DFT results

With DFT-PBEsol, we obtain for yttrium disilicide (YSi2) (P6/mmm, hexagonal) (+3.6% uniaxial strain along [1-100]) a volume per atom of 18.6 Å3/atom. When unstrained YSi2 (P6/mmm) is measured, the volume is 17.53 Å³/atom (diffraction).